{"formula": "trigonal Al2As3B", "sg": "P3m1", "case": "at p = 4.5 GPa", "xc": "PET-OMat-S (machine-learned potential)", "lattice thermal conductivity at room temperature, averaged over x, y and z [W m⁻¹ K⁻¹]": 32.01, "κL (⊥ c, 300 K) [W m⁻¹ K⁻¹]": 35.59, "κL,c(300 K) [W m⁻¹ K⁻¹]": 24.85, "isotropic average of the lattice thermal conductivity tensor at room temperature in the absence of isotopic disorder [W m⁻¹ K⁻¹]": 32.20}
{"formula": "hexagonal Al2CTi6", "sg": "P-62m", "xc": "DFT-r2SCAN", "bulk resistivity at room temperature [uOhm cm]": 45.8}
{"formula": "tetragonal Ba3In2O6", "sg": "I4/mmm", "case": "(110) plane strained biaxially by +2%", "xc": "MACE-MPA-0 (machine-learned potential)", "volume per atom [Å³/atom]": 18.6, "experiment": "unstrained Ba3In2O6 (I4/mmm): volume 17.33 Å³/atom (diffraction)"}
{"formula": "triclinic CsK3Rb2S2Se3Te", "sg": "P1", "xc": "DFT-PBEsol", "volume per atom [Å³/atom]": 36.5}
{"formula": "YScIn2N4", "sg": "Pmm2", "xc": "DFT-PBEsol", "formation energy per atom [eV per atom]": -0.90}
{"formula": "rhombohedral O3PbSn", "sg": "R-3", "case": "at p = 6 GPa", "xc": "DFT-PBEsol", "remark": "without LO-TO splitting", "ω_max(Γ) [1/cm]": 620}
{"formula": "RbNaS", "sg": "P-6m2", "xc": "MS2", "volume per atom [Å³/atom]": 29.6, "experiment": "RbNaS (P4/nmm): volume 27.78 Å³/atom (diffraction)"}
{"formula": "MgCdF4", "sg": "I41md", "xc": "DFT-PBEsol", "transverse wave speed cT in a polycrystalline solid [km s⁻¹]": 2.324, "Debye temperature from elastic constants [K]": 331.4}
{"formula": "orthorhombic IrNiW2", "sg": "Pmm2", "xc": "SevenNet-l3i5 (machine-learned potential)", "formation energy per atom [eV per atom]": -0.14}
{"formula": "Sn4SiGe5", "sg": "R3m", "case": "at 0.5 GPa", "xc": "DFT-r2SCAN", "volume per atom [Å³/atom]": 27.1}
{"formula": "Nb4B2SnSb", "sg": "P-6m2", "xc": "SevenNet-l3i5 (machine-learned potential)", "single-crystal elastic constant C44 [GPa]": 51.48, "polycrystalline Poisson's ratio ν (Hill average)": 0.363, "polycrystalline longitudinal sound velocity [km s⁻¹]": 5.082, "transverse wave speed cT in a polycrystalline solid [km s⁻¹]": 2.354, "Debye temperature from elastic constants [K]": 308.7}
{"formula": "orthorhombic Cr5Pb", "sg": "Cmmm", "xc": "DFT (LDA)", "remark": "doubtful: it includes the strain energy of another functional's geometry", "formation energy per atom [eV per atom]": 0.55}
{"formula": "trigonal N3Y2Zr", "sg": "P-3m1", "xc": "DFT-PBEsol", "single-crystal elastic constant C33 [GPa]": 391.6, "single-crystal elastic constant C44 [GPa]": 156.6, "polycrystalline Poisson's ratio ν (Hill average)": 0.208, "polycrystalline longitudinal sound velocity [km s⁻¹]": 7.857, "transverse wave speed cT in a polycrystalline solid [km s⁻¹]": 4.771, "Debye temperature from elastic constants [K]": 662.6}
{"formula": "KMg4Sb3", "sg": "P4/mmm", "xc": "DFT-PBEsol", "single-crystal elastic constant C13 [GPa]": 9.78, "single-crystal elastic constant C33 [GPa]": 35.91, "single-crystal elastic constant C44 [GPa]": 0.47, "polycrystalline Poisson's ratio ν (Hill average)": 0.372}
{"formula": "Cs2NaInCl6", "sg": "Fm-3m", "xc": "DFT-r2SCAN", "formation energy per atom [eV per atom]": -1.98}
{"formula": "ZnGa7", "sg": "Fm-3m", "xc": "DFT-PBEsol", "incompressibility [GPa]": 63}
{"formula": "trigonal Br6CdKSb", "sg": "P312", "xc": "DFT-r2SCAN", "effective mass of electrons [m_0]": 1.03}
{"formula": "cubic AlCoCuNb", "sg": "F-43m", "xc": "DFT (LDA)", "volume per atom [Å³/atom]": 12.8}
{"formula": "Co4Rh", "sg": "I4/m", "case": "+1% biaxial strain in the (001) plane", "xc": "DFT-r2SCAN", "volume per atom [Å³/atom]": 11.7}
{"formula": "Co2C", "sg": "Pnnm", "case": "+2.4% uniaxial strain along [100]", "xc": "DFT-r2SCAN", "volume per atom [Å³/atom]": 8.9, "experiment": "unstrained Co2C (Pnnm): volume 9.38 Å³/atom (diffraction)"}
{"formula": "alpha-P2Zn", "xc": "DFT-PBEsol", "lowest optical phonon frequency at Γ (imaginary shown as negative) [1/cm]": 57.57, "average high-frequency dielectric constant": 10.31, "directionally averaged long-wavelength refractive index": 3.211, "experiment": "refractive index 3.115 (single crystal, at 632.8 nm, along c, 293 K)"}
{"formula": "rhombohedral GaInS2", "sg": "R3m", "case": "under biaxial strain of -3% in the (0001) plane, other dimensions fixed", "xc": "HLE17", "computed direct gap Eg,dir [eV]": 2.069}
{"formula": "Hf6Mn3NiIr2", "sg": "Immm", "xc": "DFT-r2SCAN", "volume per atom [Å³/atom]": 16.2}
{"formula": "monoclinic CdSeSnTe", "sg": "Pm", "case": "fixed SnGeSeTe cell", "xc": "DFT-HSE06", "lowest optical phonon frequency at Γ (imaginary shown as negative) [1/cm]": 25.07}
{"formula": "hexagonal N2W", "sg": "P-6m2", "xc": "WC", "computed electronic band gap [eV]": 1.09}
{"formula": "tetragonal As4HgSn2Zn", "sg": "I-4", "xc": "mBEEF", "mixing energy relative to HgSnAs2 and ZnSnAs2 in the I-42d structure [meV/atom]": 5.685}
{"formula": "C40 CrSi2", "case": "(0001) plane strained biaxially by -3%", "xc": "DD-r2SCANH", "computed electronic band gap [eV]": 0.94, "experiment": "unstrained CrSi2 (P6222): band gap 0.34 eV (300 K, bulk sample)"}
{"formula": "trigonal Ca2O3Sr", "sg": "P-3m1", "case": "at p = 2 GPa", "xc": "DFT-HSE06", "computed direct gap Eg,dir [eV]": 5.266}
{"formula": "trigonal AlC2Hf2Zr3", "sg": "P3m1", "xc": "DFT-PBEsol", "single-crystal elastic constant C33 [GPa]": 232.7, "single-crystal elastic constant C44 [GPa]": 68.85, "polycrystalline Poisson's ratio ν (Hill average)": 0.244, "polycrystalline longitudinal sound velocity [km s⁻¹]": 5.410, "transverse wave speed cT in a polycrystalline solid [km s⁻¹]": 3.146, "Debye temperature from elastic constants [K]": 402.2}
{"formula": "trigonal Hf4PtS6Se4", "sg": "P3m1", "xc": "HSE06+D3(BJ)", "computed electronic band gap [eV]": 1.02}
{"formula": "orthorhombic Ba6Ca3MgSr2", "sg": "Imm2", "xc": "PET-MAD-S 1.6 (machine-learned potential)", "volume per atom [Å³/atom]": 52.5}
{"formula": "Ti2TaLi", "sg": "P4/mmm", "xc": "DFT-PBEsol", "DOS near EF (about ±0.2 eV) [states/eV per atom]": 1.234, "average Fermi velocity [10⁵ m/s]": 2.452, "intraband plasma frequency ωp (isotropic average) [eV]": 4.034, "basal-plane Drude plasma energy ħω_p [eV]": 4.361, "c-axis Drude plasma frequency [eV]": 3.285, "orientation-averaged ρλ product [10⁻¹⁶ Ω m²]": 9.783}